Compound; Space group; Case; Method; Remark; Result; expt.
LiCoAs(001) surface; P4/nmm; 6.1 Å film; LDA; -; density of electronic states g(E) within roughly 0.2 eV on either side of the Fermi level 0.788 states/eV per atom; -
RuFe; Pm-3m; (110) surface, 8.4 Å film; PBE; -; "density of electronic states g(E) within roughly 0.2 eV on either side of the Fermi level 1.505 states/eV per atom; spin polarisation near the Fermi level -4.56 %; largest local magnetic moment (spin contribution) 2.812 μ_B"; -
bcc Fe; Im-3m; -; PBE; -; "density of electronic states g(E) within roughly 0.2 eV on either side of the Fermi level 0.947 states/eV per atom; mean carrier speed at the Fermi energy 4.097 10⁵ m/s; spin polarisation near the Fermi level 46.15 %; largest local magnetic moment (spin contribution) 2.149 μ_B"; ordered moment = 2.18 μB (for Fe, spin moment, 3d plus 4s, neutron diffraction)
γ-MoC(11-20) surface; -; 8.7 Å film; PBE; -; density of electronic states g(E) within roughly 0.2 eV on either side of the Fermi level 0.458 states/eV per atom; -
ZrS(110) surface; P4/nmm; 7.7 Å film; RPBE; -; density of electronic states g(E) within roughly 0.2 eV on either side of the Fermi level 0.536 states/eV per atom; -
TiTaGeSi3(100) surface; C2; 6.3 Å film; PBEsol; -; density of electronic states g(E) within roughly 0.2 eV on either side of the Fermi level 0.582 states/eV per atom; -
WMoN2; Imm2; (100) surface, 5.7 Å film; rev-vdW-DF2; -; density of electronic states g(E) within roughly 0.2 eV on either side of the Fermi level 0.395 states/eV per atom; -
InBi(100) surface; P4/nmm; 12.4 Å film; AM05; -; density of electronic states g(E) within roughly 0.2 eV on either side of the Fermi level 0.565 states/eV per atom; -
CuSnO2; P4mm; -; PBE+D3(BJ); -; "density of electronic states g(E) within roughly 0.2 eV on either side of the Fermi level 0.452 states/eV per atom; mean carrier speed at the Fermi energy 3.311 10⁵ m/s"; -
C40 TaSi2(0001) surface; -; 11.0 Å film; LDA; -; density of electronic states g(E) within roughly 0.2 eV on either side of the Fermi level 0.736 states/eV per atom; -
NbMoB4(11-20) surface; P6/mmm; 9.2 Å film; PBEsol; -; density of electronic states g(E) within roughly 0.2 eV on either side of the Fermi level 0.453 states/eV per atom; -
CoNiB2(010) surface; Amm2; 7.3 Å film; LDA; -; density of electronic states g(E) within roughly 0.2 eV on either side of the Fermi level 0.615 states/eV per atom; -
RhPd2; -; (0001) film, about 14 Å thick ({111} on the underlying cubic axes), with Cu for the outermost Pd; PBEsol; doubtful: the smearing may have much effect on the result; "density of electronic states g(E) within roughly 0.2 eV on either side of the Fermi level 1.831 states/eV per atom; largest local magnetic moment (spin contribution) 0.000 μ_B"; -
TiRu2Cu(110) surface; P4/mmm; 4.3 Å film; PBE; -; density of electronic states g(E) within roughly 0.2 eV on either side of the Fermi level 0.961 states/eV per atom; -
Mg2Zn; -; (001)-oriented slab, about 14 Å thick; LDA; -; density of electronic states g(E) within roughly 0.2 eV on either side of the Fermi level 0.366 states/eV per atom; -
TiV4Si3(101) surface; I4/mcm; 8.5 Å film; r2SCAN; -; density of electronic states g(E) within roughly 0.2 eV on either side of the Fermi level 0.723 states/eV per atom; -
Ni2AuAg; C2/m; -; PBE; -; "density of electronic states g(E) within roughly 0.2 eV on either side of the Fermi level 1.173 states/eV per atom; mean carrier speed at the Fermi energy 2.808 10⁵ m/s; spin polarisation near the Fermi level -63.04 %; largest local magnetic moment (spin contribution) 0.460 μ_B"; -
NbW2Mo3(100) surface; C2/m; 19.0 Å film; PBEsol; -; density of electronic states g(E) within roughly 0.2 eV on either side of the Fermi level 0.647 states/eV per atom; -
B2 ScAg(110) surface; Pm-3m; 4.9 Å film; PBE; -; density of electronic states g(E) within roughly 0.2 eV on either side of the Fermi level 1.263 states/eV per atom; -
Ru2ZnSi; P4/mmm; -; PBEsol; -; "density of electronic states g(E) within roughly 0.2 eV on either side of the Fermi level 0.882 states/eV per atom; mean carrier speed at the Fermi energy 3.898 10⁵ m/s"; -
NbV; -; (010) film, about 14 Å thick ({110} on the underlying cubic axes), with Cr for the outermost V; PBEsol; -; "density of electronic states g(E) within roughly 0.2 eV on either side of the Fermi level 1.423 states/eV per atom; spin polarisation near the Fermi level 0.22 %; largest local magnetic moment (spin contribution) 0.666 μ_B"; -
HfVO4; -; (110)-oriented slab, about 7 Å thick ({100} on the underlying tetragonal axes), with Se for the outermost O; PBE; -; "density of electronic states g(E) within roughly 0.2 eV on either side of the Fermi level 0.399 states/eV per atom; spin polarisation near the Fermi level 71.83 %; largest local magnetic moment (spin contribution) 1.533 μ_B"; -
CaPd2P2(100) surface; I4/mmm; 6.2 Å film; PBE; doubtful; density of electronic states g(E) within roughly 0.2 eV on either side of the Fermi level 0.394 states/eV per atom; -
rutile VO2(001) surface; P4_2/mnm; 5.6 Å film; PBEsol; -; "density of electronic states g(E) within roughly 0.2 eV on either side of the Fermi level 0.491 states/eV per atom; spin polarisation near the Fermi level 93.27 %; largest local magnetic moment (spin contribution) 0.809 μ_B"; -
hexagonal close-packed Zr; -; -; r2SCAN; -; "density of electronic states g(E) within roughly 0.2 eV on either side of the Fermi level 0.829 states/eV per atom; mean carrier speed at the Fermi energy 3.419 10⁵ m/s"; -
CoAl6(010) surface; Immm; 5.6 Å film; PBE; -; density of electronic states g(E) within roughly 0.2 eV on either side of the Fermi level 0.541 states/eV per atom; -
TiCoSi(100) surface; Pnma; 12.1 Å film; r2SCAN; -; density of electronic states g(E) within roughly 0.2 eV on either side of the Fermi level 0.827 states/eV per atom; -
SiC; P6_3/mmc; -; PBE; -; density of electronic states g(E) within roughly 0.2 eV on either side of the Fermi level 0.116 states/eV per atom; -
L10 NiFe; P4/mmm; -; PBE; -; "density of electronic states g(E) within roughly 0.2 eV on either side of the Fermi level 0.614 states/eV per atom; mean carrier speed at the Fermi energy 4.588 10⁵ m/s; spin polarisation near the Fermi level -31.93 %; largest local magnetic moment (spin contribution) 2.544 μ_B"; NiFe (alloy, Fm-3m): ordered moment = 2.6 μB (for Fe, neutron diffuse scattering)
TiGeSi; C2/c; -; PBE; -; density of electronic states g(E) within roughly 0.2 eV on either side of the Fermi level 0.370 states/eV per atom; -
MnCoPd2; Pmmm; -; PBE; -; "density of electronic states g(E) within roughly 0.2 eV on either side of the Fermi level 0.835 states/eV per atom; mean carrier speed at the Fermi energy 3.009 10⁵ m/s; spin polarisation near the Fermi level -62.86 %; largest local magnetic moment (spin contribution) 3.738 μ_B; polycrystalline shear modulus in the Voigt-Reuss-Hill approximation 66.85 GPa; E_VRH 174.8 GPa"; -
face-centered cubic Pd; -; -; LDA (VWN); -; "density of electronic states g(E) within roughly 0.2 eV on either side of the Fermi level 2.127 states/eV per atom; mean carrier speed at the Fermi energy 2.981 10⁵ m/s"; -